PBE gives monoclinic ordered MgGe₀.₅Sn₀.₅N₂ (space group Pc, monoclinic) ((001) in-plane biaxial strain of -1%) a harmonic average of the effective mass of holes over crystal directions of 0.521 m_0, a strain energy of 2.153 meV/atom and an avg. in-plane stress (+ = tension) of -2.494 GPa.
PBE gives anti-K2NiF4-type Ca₄Bi₂O a cell volume per atom of 27.0 Å³ per atom.
GFN1-xTB (tight binding) predicts that monoclinic GeSi₅ (space group C2/m, monoclinic) (ε_[001] = -0.5%, uniaxial) has a theoretical electronic band gap of 0.16 eV.
HSE06@PBE predicts that cubic cesium silver antimony chloride (+3% (001) biaxial strain, out-of-plane dimension fixed) has a theoretical electronic band gap of 2.15 eV.
MACE-MPA-0 (machine-learned potential) predicts that trigonal ordered Ge₀.₂₅Si₀.₇₅O₂ (space group P312, trigonal) (P312-ordered, unlike-pair fraction 38%) has an energy relative to the ordered P3 structure of -0.589 meV/atom.
GFN1-xTB (tight binding) gives rhombohedral Si₅C₃Ge₂ (space group R3m, rhombohedral) ((0001) in-plane biaxial strain of +0.5%) a density of states N(E) averaged over approximately E_F ± 0.2 eV of 0.180 states/eV per atom.
PET-OMat-S (machine-learned potential) predicts that tetragonal magnesium orthosilicate (Mg₂SiO₄) (space group I4̄2d, tetragonal) has a cell volume per atom of 11.6 Å³ per atom. Measurements on Mg2SiO4 (Pnma) find a volume of 10.37 Å³/atom (diffraction).
PBEsol predicts that orthorhombic HfZr₂SiS₈ (space group Pmm2, orthorhombic) has a density of states N(E) averaged over approximately E_F ± 0.4 eV of 0.332 states/eV per atom.
PBE gives Sc2GaN3 (space group P-3m1) (remark: without LO-TO splitting) a maximum zone-center phonon frequency (no LO-TO splitting) of 632 cm^-1.
GFN1-xTB (tight binding) gives 2H-Si₀.₅Ge₀.₅ a C44 of 29.89 GPa, a Voigt-Reuss-Hill Poisson ratio ν_VRH of 0.284, a Vickers hardness (empirical model) of 5.757 GPa, a longitudinal wave speed c_L in a polycrystal of 5.918 km/s, a polycrystalline transverse sound velocity of 3.249 km/s and a Θ_D (elastic) of 378.4 K.
PBE predicts that B2 AuMn (remark: not the ground state) has a bulk modulus B of 114 GPa.
PBEsol gives purple plague (AuAl₂) a cell volume per atom of 18.0 Å³ per atom. As measured, it has a volume of 18.00 Å³/atom (diffraction).
PBE gives orthorhombic NaPdSi₂ (space group Cmcm, orthorhombic) a mass density of 4.170 g/cc, an average nearest-neighbor distance ⟨d_NN⟩ of 2.573 Å, a lattice parameter along the a axis of 4.260 Å, a b of 18.18 Å, a c lattice constant of 3.816 Å and a Na-site bond length averaged over the 10 nearest neighbours of 3.141 Å.
PBE gives SmPd2Ga2 (space group I4/mmm) a lattice parameter along the a axis of 4.256 Å, a c lattice constant of 10.82 Å, a mass density of 8.519 g/cc, an average nearest-neighbor distance ⟨d_NN⟩ of 2.689 Å, a shortest Pd–neighbor distance in the first coordination shell of 2.540 Å and a longest Pd bond length in the first coordination shell of 2.540 Å. Experiment gives it a = 4.217, c = 10.414 Å (298 K, diffraction).
AM05 predicts that cubic TiTa₂ (space group Fd3̄m, cubic) has a total magnetic moment per atom of 0.15 μB per atom.
PET-OMAD-S (machine-learned potential) gives trigonal Sn₂ZnS₂Se (space group P3m1, trigonal) a cell volume per atom of 28.4 Å³ per atom.
GFN1-xTB (tight binding) gives trigonal Ag₃AuI₄ (space group P3m1, trigonal) (-1.5% (0001) biaxial strain, out-of-plane dimension fixed) an avg. in-plane stress (+ = tension) of -0.350 GPa.
r²SCAN predicts that wolframite nickel tungstate (ε_[100] = +3%, uniaxial) (remark: not the ground state) has a cell volume per atom of 10.7 Å³ per atom. Experimentally, unstrained NiWO4 (P2/c) has a volume of 10.65 Å³/atom (diffraction).
LDA gives tetragonal HfSnSi₂O₈ (space group I4̄m2, tetragonal) an electron band mass of 0.41 m_0.
PBEsol gives triclinic Ge₂BiSbTe₅ (space group P1, triclinic) (P1-ordered, unlike-pair fraction 33%) a mass density of 6.753 g/cc, an average nearest-neighbor distance ⟨d_NN⟩ of 2.856 Å, a lattice parameter along the a axis of 7.330 Å, a b of 7.358 Å and a c lattice constant of 11.34 Å.
SevenNet-l3i5 (machine-learned potential) gives monoclinic ordered Cs₀.₅Rb₀.₅Ga₃ (space group Cm, monoclinic) (remark: without LO-TO splitting) a maximum zone-center phonon frequency (no LO-TO splitting) of 193 cm^-1.
PBEsol gives trigonal ordered Cd₀.₅Zn₀.₅S (space group P3m1, trigonal) an electron band mass of 0.14 m_0.
PBE gives W3Mo2 (space group C2/m) (-1% biaxial strain in the (010) plane) a density of states N(E) averaged over approximately E_F ± 0.2 eV of 0.532 states/eV per atom, a strain energy of 5.109 meV/atom and an avg. in-plane stress (+ = tension) of -5.000 GPa.
PBE predicts that cubic lead titanate (optimization started from an orthorhombic Pmmm cell) (remark: doubtful: it includes the strain energy of another functional's geometry) has a relative energy vs. the Pm3̄m polymorph of -0.05 meV/atom.
PBE predicts that LaSnAlTiO6 (space group F-43m) (-2.4% uniaxial strain along [001]) has a harmonic average of the effective mass of holes over crystal directions of 0.578 m_0.
LDA predicts that tetragonal Ag₂ZnGeS₄ (space group I4̄, tetragonal) ((001) in-plane biaxial strain of +1.5%) has an out-of-plane strain normal to (001) of -2.265 %.
PBEsol predicts that orthorhombic FeNiB₂ (space group Amm2, orthorhombic) has a total magnetic moment per atom of 0.23 μB per atom.
rev-vdW-DF2 predicts that Hf2SnGeO8 (space group Cmmm) (+1.5% biaxial strain in the (010) plane) has a harmonic average of the effective mass of holes over crystal directions of 1.800 m_0.
PBE predicts that cubic perovskite yttrium orthoaluminate (space group Pm3̄m, cubic) has a formation energy of -3.18 eV/atom. When YAlO3 (perovskite, Pnma) is measured, the formation enthalpy is -1813.4 kJ/mol (298 K).
SevenNet-l3i5+D3(BJ) (machine-learned potential) gives monoclinic LaCu₂AlO₄ (space group C2/m, monoclinic) (at 5 GPa) a cell volume per atom of 13.0 Å³ per atom.
r²SCAN gives tetragonal V₂NbMo₂C₅ (space group I4/mmm, tetragonal) (remark: doubtful: it includes the strain energy of another functional's geometry) a formation energy of -0.32 eV/atom.
HSE06 predicts that GaAlCO (space group P63mc) has a theoretical minimum direct band gap of 1.829 eV.